Computed values

Formula	Space group	Case	Method	Remark	Result	measured
akimotoite (MgSiO3)	R-3	Sb substituting for Si, 1 in 8	r2SCAN+D3(BJ)-ATM	-	theoretical largest gap near E_F 3.256 eV; theoretical E_LUMO − E_HOMO 0.787 eV	undoped MgSiO3 (enstatite, Pbca): band gap 8.8 eV (300 K, normal-incidence specular reflectance)
LaAuSTe	Pbcm, orthorhombic	Br incorporated on the S sublattice (BrS), 1 in 8	TM	-	theoretical largest gap near E_F 0.767 eV; theoretical E_LUMO − E_HOMO 0.000 eV	-
MgCd2Te3	P3m1, trigonal	neutral Cd-site vacancy (VCd) (site 4 of 4), 36-atom cell	PBEsol	-	theoretical largest gap near E_F 0.876 eV; theoretical E_LUMO − E_HOMO 0.000 eV	-
Pb4SnSe5	C2/m, monoclinic	neutral Se-site vacancy (VSe) (site 2 of 3), 30-atom cell	r2SCAN	-	theoretical largest gap near E_F 0.320 eV; theoretical E_LUMO − E_HOMO 0.320 eV	-
tetragonal scheelite BiVO4	I41/a	In substituting for V, 1 in 4	HSE06	-	theoretical largest gap near E_F 2.079 eV; theoretical E_LUMO − E_HOMO 2.079 eV	-
cubic RbCdF3	Pm-3m, cubic	In incorporated on the Cd sublattice (InCd), 1 in 7	HSE06	-	theoretical largest gap near E_F 4.836 eV; theoretical E_LUMO − E_HOMO 0.000 eV	-
zircon-type ZrSiO4	-	Se incorporated on the O sublattice (SeO), 1 in 32	AM05	-	theoretical largest gap near E_F 3.152 eV; theoretical E_LUMO − E_HOMO 3.152 eV	undoped ZrSiO4 (body-centred tetragonal, I41/amd): band gap 6.5 eV (approximate)
ScNiF5	C2/c, monoclinic	neutral antisite Ni on the Sc sublattice (NiSc), 28-atom cell	DSH	not the ground state; doubtful	theoretical largest gap near E_F 4.599 eV	-
KP2BiS6	P2_1, monoclinic	-	HSE06	-	theoretical largest gap near E_F 3.163 eV; theoretical E_LUMO − E_HOMO 3.163 eV	optical gap 2.3 eV (give or take 0.1, at room temperature, by diffuse reflectance, on a powder)
Ga2S2Te	I4_1md, tetragonal	Ca incorporated on the Ga sublattice (CaGa), 25% Ca	HSE06	-	theoretical largest gap near E_F 1.228 eV; theoretical E_LUMO − E_HOMO 1.089 eV; total magnetic moment per cell 1 Bohr magnetons; maximum atom-resolved spin moment 0.383 Bohr magnetons	-
CuCoNiO4	Imma	-	r2SCAN+rVV10	doubtful: a missing or small moment may come from starting with too little spin, or none	theoretical largest gap near E_F 0.232 eV; theoretical E_LUMO − E_HOMO 0.232 eV	-
KLa2TaO6	C2/m, monoclinic	neutral O-site vacancy (VO) (site 4 of 4), 40-atom cell	r2SCAN	-	theoretical largest gap near E_F 3.065 eV; theoretical E_LUMO − E_HOMO 1.075 eV	-